Computed values

At the r2SCAN+rVV10 level, MgHSI in #186 shows a magnetic moment of 0.00 μB per atom.
According to PBE0, Li2CO3 in #169 has a magnetic moment of 0.00 μB per atom.
According to r2SCAN+rVV10, LiCu3O4 in C2/m has a largest atomic moment of 0.55 μB, a magnetisation of 0.00 T and a lead of parallel spins over the best other order of -116 meV per magnetic atom.
At the PBE level, HfPt2 in P63/mmc shows a magnetic moment of 0.00 μB per atom.
According to r2SCAN+rVV10, CoK2Br4 in #11 has a volume of 31.8 Å³ per atom.
According to r²SCAN, K2LiRhF6 in Fm-3m has a volume of 12.9 Å³ per atom.
At the r2SCAN+U level, NiTlF5 in #15 shows a density of 6.13 g/cm³ and an energy above competing phases of 74 meV/atom.
According to r2SCAN+rVV10, WLi3O3F3 in #11 has a computed least direct gap of 0.81 eV.
At the G₀W₀@r2SCAN level, double perovskite NbInBa2O6 shows a least direct gap by G0W0 from r2SCAN of 5.49 eV and an excess of the least direct gap over the band gap by G0W0 from r2SCAN of 0.06 eV.
At the r²SCAN level, AuCa3N in #221 shows a magnetic moment of 0.00 μB per atom.
According to r2SCAN+rVV10, CuBrCl5 in #2 has a volume of 28.4 Å³ per atom.
Experimentally, TaYO4 (C2/c) has an optical gap of 5.0 eV (single crystal, absorption edge from Tauc plots of polarized transmittance). Experimentally, TaYO4 (phase not stated) has a density of 7.5 g/cm³ (Nb-activated phosphor). According to r2SCANh, M-TaYO4 in #15 has a computed least direct gap of 5.72 eV, a computed band gap with spin-orbit coupling of 5.55 eV, a density of 7.58 g/cm³ and an energy above competing phases of -63 meV/atom.
At the HSE06 level, MgYCsTe3 in #63 shows a computed least direct gap of 2.52 eV.
According to r²SCAN, SnPd in #198 has a magnetic moment of 0.00 μB per atom.
As measured, V2Mn2O7 (C2/m) has a density of 3.8 g/cm³ (thortveitite type, X-ray). At the r2SCAN+U level, β-V2Mn2O7 in #12 shows a density of 3.84 g/cm³.
According to r2SCAN+rVV10, WRb2Se4 in #62 has a shear modulus of 10 GPa and a Young's modulus of 25 GPa.
When Ta2Ni3S8 (Pbam) is measured, the volume is 18.10 Å³/atom (diffraction). According to PBE, Ta2Ni3S8 in #12 has a volume of 21.3 Å³ per atom.
At the AFQMC on the volume (with the RPA's size correction and r2SCAN's curve) level, GaAlO3 in R-3 shows a volume by AFQMC of 9.11 Å³ per atom and a bulk modulus by AFQMC of 242 GPa.
Measurements on PbIF (P4/nmm) find a volume of 26.33 Å³/atom (293 K, diffraction). At the r2SCAN+rVV10 level, PbFCl-type PbIF shows a volume of 26.3 Å³ per atom.
As measured, VLaOSe2 (C2/m) has a volume of 19.20 Å³/atom (293 K, diffraction). According to r²SCAN, VLaOSe2 in #12 has a volume of 19.4 Å³ per atom.
At the r2SCAN+rVV10 level, LaPdBi in P63mc shows a volume of 26.0 Å³ per atom.
According to r²SCAN, GaLiRb2F6 in #166 has a magnetic moment of 0.00 μB per atom.
At the r²SCAN level, Mg5Lu2S8 in #71 shows a volume of 19.6 Å³ per atom.
According to PBE, Tl4HfS4 in Cc has a formation energy of -0.77 eV per atom.
At the HSE06 level, NbLi3O4 in #11 shows a computed least direct gap of 6.88 eV.
At the r²SCAN level, ZrGaTe in #129 shows a shear modulus of 57 GPa and a Young's modulus of 140 GPa.
According to HSE06, NbNa5O5 in #15 has a computed least direct gap of 4.18 eV.
According to an optimally tuned hybrid with spin-orbit coupling, ZrMgLi2O4 in #119 has a computed band gap of 5.74 eV.
When Cu2SiTe3 (cubic or tetragonal) is measured, the density is 5.47 g/cm³ (300 K). According to r²SCAN, Cu2SiTe3 in #9 has a density of 5.73 g/cm³, an energy above competing phases of 21 meV/atom and a cohesive energy of 3.32 eV/atom.
According to r2SCAN+rVV10, EuH2S2 in #11 has a magnetic moment of 1.40 μB per atom.
According to r2SCAN+D4, Pt2GaI5Cl2 in I41 has a formation energy of -0.46 eV per atom.
At the r²SCAN level, FeTaP in #62 shows a density of 11.92 g/cm³, an energy above competing phases of -47 meV/atom, a cohesive energy of 6.07 eV/atom and a states at Fermi level of 0.23 per eV per atom.